DFT results

crystal & symmetry & method & result & lab value \\
\hline
catangasite (Ca$_{3}$Ga$_{3}$O$_{14}$Si$_{2}$Ta) & - & HSE06, corrected for spin-orbit coupling & computed bandgap energy 5.86 eV & - \\
rock-salt NZr & Fm$\bar{3}$m & B3LYP & effective isotropic shear modulus μ 150 GPa; tensile modulus (isotropic) 377 GPa; isotropic Poisson's ratio 0.254; elastic tensor component C$_{11}$ 524 GPa; elastic tensor component C$_{12}$ 122 GPa; elastic tensor component C$_{13}$ 122 GPa & shear modulus = 160 GPa, Young's modulus = 500 GPa (cubic), Poisson's ratio = 0.25, C11 = 471 GPa (295 K, neutron scattering), C12 = 88 GPa (rock salt) \\